Calculated properties

crystal & space group & system & theory & remark & result & experiment \\
\hline
GaInTe$_3$ & Cmc2$_1$, orthorhombic & uniaxial strain ∥ [100]: +1.5% & PET-MAD-S 1.6+D3(BJ) (machine-learned potential) & - & energy difference ΔE with respect to the unstrained lattice 1.190 meV per atom; applied uniaxial stress (σ > 0 for tension) 0.783 GPa & - \\
Ga$_5$P$_2$Sb$_3$ & Imm2, orthorhombic & - & GGA-PBEsol & without LO-TO splitting & highest optical phonon frequency at Γ 352 1/cm & - \\
MoSi2-type AlCr$_2$ & - & +1.6% biaxial strain parallel to (110) & TM & - & theoretical energy gap 0.0 eV & - \\
LiNa$_2$As & P6$_3$/mmc, hexagonal & - & GGA-PBEsol & doubtful; without LO-TO splitting & highest optical phonon frequency at Γ 325 1/cm & - \\
InGaBAlAs$_4$ & Pm, monoclinic & constrained to the InGaBAlP$_4$ lattice & GGA-PBEsol & - & wavenumber of the lowest-lying optical phonon at the Brillouin zone centre (negative if imaginary) -31.10 1/cm & - \\
Co$_2$IrNi & F222, orthorhombic & - & GGA-PBEsol & doubtful: it relaxed to a cell whose proportions differ from the given one's by over 8% & net magnetic moment μ 1.0 μB per atom & - \\
HfScB$_4$ & Immm, orthorhombic & - & r²SCAN & - & theoretical energy gap 0.0 eV & - \\
Fe$_4$Nb & I4/mmm, tetragonal & - & HISS & doubtful: it relaxed to a cell whose proportions differ from the given one's by over 8% & net magnetic moment μ 2.0 μB per atom & - \\
GaAgSr & Imm2, orthorhombic & - & AM05 & - & N(E) within ~0.2 eV of E$_F$ 0.494 states/eV per atom & - \\
diindium pentatelluride & C2/m, monoclinic & - & rVV10 & - & bulk elastic modulus 22 GPa & - \\
CuNb$_{11}$ & Immm, orthorhombic & - & GGA-PBEsol & - & N(E) within ~0.4 eV of E$_F$ 1.110 states/eV per atom; polycrystalline shear modulus in the Voigt-Reuss-Hill approximation 34.03 GPa; Young's modulus (Voigt–Reuss–Hill average) 96.00 GPa; ν$_H$ 0.411; polycrystalline P-wave velocity 5.049 km/s; transverse acoustic velocity v$_T$ in polycrystalline form 1.966 km/s & - \\
ZnCuBaAs$_2$ & I$\bar{4}$m2, tetragonal & - & GGA-PBEsol & - & C33 63.81 GPa; C44 31.38 GPa; intraband plasma frequency ω$_p$ (isotropic average) 3.827 eV; ħω_p,ab 3.783 eV; Drude plasma energy ħω_p along the c axis 3.915 eV; product of resistivity and electron mean free path, averaged over directions 19.70 10⁻¹⁶ Ω m² & - \\
La6Cu3Ni & Amm2 & -0.5% uniaxial strain along [010] & r²SCAN & - & wavenumber of the lowest-lying optical phonon at the Brillouin zone centre (negative if imaginary) -34.86 1/cm & - \\
Zn$_2$PdZr$_3$ & P4/mmm, tetragonal & - & HSE & - & atomic volume 18 A^3/atom & - \\
alpha-quartz silica & - & uniaxial strain ∥ [0001]: +1.5% & r²SCAN & without LO-TO splitting & highest optical phonon frequency at Γ 1166 1/cm & unstrained SiO2 (P3221): highest zone-centre phonon 1157 cm⁻¹ (1.5 K, infrared reflectivity fit) \\
CoTi$_2$P & Amm2, orthorhombic & - & SevenNet-0 (machine-learned potential) & - & atomic volume 14 A^3/atom & - \\